Simulation summary

Formula	Symmetry	Case	Method	Remark	Result	lab value
BiBr3Sr3	Pm-3m, no. 221	gap: HSE06	the Bethe-Salpeter equation (on r2SCAN's bands, from HSE06's gap)	-	photon energy of the first bright exciton (counted from HSE06's gap) 1.97 eV	-
Cs2ZrSe3	Cmcm	-	r2SCAN+rVV10	-	density 4.47 g/cm³; energy above competing phases -86 meV/atom; cohesive energy 4.25 eV/atom	-
BiLiSe2	Fd-3m, no. 227	-	HSE06 hybrid DFT	-	computed band gap 2.07 eV	-
ClN3Pb	P21/m, no. 11	-	r2SCAN+rVV10	-	net moment 0.00 μB/atom	-
Li2O15Si7	Aem2, no. 39	-	r2SCAN+rVV10	-	density 2.46 g/cm³; energy above competing phases 19 meV/atom; cohesive energy 6.28 eV/atom	-
CsScO2	I-42d	-	r2SCAN meta-GGA	-	density 4.21 g/cm³; energy above competing phases -19 meV/atom; cohesive energy 5.51 eV/atom	-
Ge5I2Te4	Cm, no. 8	-	vdW-DF-cx, at 0 K, by one route	-	spontaneous polarisation 32.7 μC/cm²	-
PdAsP	C2	-	QSGW	-	computed band gap 0.83 eV	PdAsP (phase not stated): band gap = 0.45 eV
Na2Al2Sb2O7	P-3m1	-	a calculation of effective masses (r2SCAN on HSE06's structure, without spin-orbit coupling)	-	hole mass in the lightest direction 0.90 mₑ; hole mass in the heaviest direction 4.90 mₑ; holes' distance to the next band at their edge 0.37 eV; electrons' least distance to the next band, among the states near their edge 1.46 eV; holes' least distance to the next band, among the states near their edge 0.28 eV	-
InK3P2	Ibam, no. 72	-	DD-RSH-CAM with spin-orbit coupling	-	computed band gap 1.99 eV	-
ReTc3Zr2	P63/mmc, no. 194	-	r2SCAN meta-GGA	-	density 10.72 g/cm³; energy above competing phases 7 meV/atom; cohesive energy 6.65 eV/atom; states at Fermi level 0.88 per eV per atom	-
ORb2Te	Cmc21, no. 36	-	r2SCAN meta-GGA	-	net moment 0.00 μB/atom	-
AuSr	Cmcm, no. 63	-	r2SCAN meta-GGA	-	energy of formation -0.82 eV/atom	-
BaIr2B2	I4/mmm	-	r2SCAN meta-GGA	-	energy of formation -0.60 eV/atom	-
NpHfN2	R-3m	-	r2SCAN meta-GGA	-	energy of formation -1.79 eV/atom	-
InTe	P63/mmc, no. 194	start: r²SCAN	GW (G0W0@r2SCAN)	-	computed band gap 1.15 eV	InTe (P63/mmc): band gap = 2.1 eV (film, 1 layer, scanning tunnelling spectroscopy)
Br6Cu3Ho	R3, no. 146	-	r2SCAN meta-GGA	-	volume 28.4 Å³/atom	-
α-CdP2	-	-	r2SCAN with independent particles and r2SCAN's gap, where absorption reaches 1 per μm	by direct transitions alone, 0.35 eV above the indirect gap	photon energy at which absorption reaches 1 per μm 1.98 eV	-
O18Pr4Rh5Sc3	P21, no. 4	-	r2SCAN meta-GGA	-	density 7.02 g/cm³; energy above competing phases 35 meV/atom	-
Al2LiTe4Tl	I422, no. 97	-	HSE06 hybrid DFT	-	computed least direct gap 2.39 eV	-
hexagonal BaSe3Ti	-	-	r2SCAN+rVV10	-	net moment 0.00 μB/atom	-
O13P2Te4	P21/c, no. 14	-	r2SCAN+D4	-	energy of formation -1.58 eV/atom	Te8O10(PO4)4 (phase not stated): formation enthalpy = -5844 kJ/mol, or -1.5939 eV/atom (298 K)
Zn2ScInS4	R-3m	-	r2SCAN+rVV10	-	computed band gap 0.95 eV	-
InAsO4	I-4	-	r2SCAN meta-GGA	-	density 3.73 g/cm³; cohesive energy 4.23 eV/atom	-
CsNbO6W	Cc, no. 9	-	DD-r2SCANH with spin-orbit coupling	-	excess of the least direct gap over the band gap by DD-r2SCANH 0.24 eV	-
ScTaO3F2	Cc	-	HSE06 hybrid DFT	-	computed band gap 5.28 eV	-
BeH4Li2	Fd-3m, no. 227	-	r2SCAN+D3	-	computed least direct gap 5.05 eV	-
As2Nb3Se4Te	I-42m, no. 121	-	a learned potential, on a structure that the potential relaxed and DFT didn't	-	volume by a learned potential, on a structure that it relaxed and DFT didn't 19.34 Å³ per atom; formation energy by a learned potential, on a structure that it relaxed and DFT didn't -0.730 eV per atom; energy above rivals by a learned potential, on a structure that it relaxed and DFT didn't 49 meV per atom	-
CGeMn3	Pm-3m, no. 221	-	r2SCAN meta-GGA	-	spin polarisation of the current, negative for the minority spin 0.0 %; lowest plasma frequency of any direction 2.77 eV; highest plasma frequency of any direction 2.77 eV; resistivity times mean free path 17.1 10⁻¹⁶ Ω m²; resistivity times mean free path, along the best axis 17.1 10⁻¹⁶ Ω m²; resistivity times mean free path, along the worst axis 17.1 10⁻¹⁶ Ω m²	-
Au3Cs	I41/amd, no. 141	-	r2SCAN meta-GGA	-	net moment 0.00 μB/atom	-
H4O4P2Zn	Pmma, no. 51	-	HSE06 hybrid DFT	-	computed least direct gap 6.01 eV	-
monazite-type BiO4P	-	-	r2SCAN meta-GGA	-	energy of formation -2.09 eV/atom	formation enthalpy = -1173 kJ/mol (monoclinic)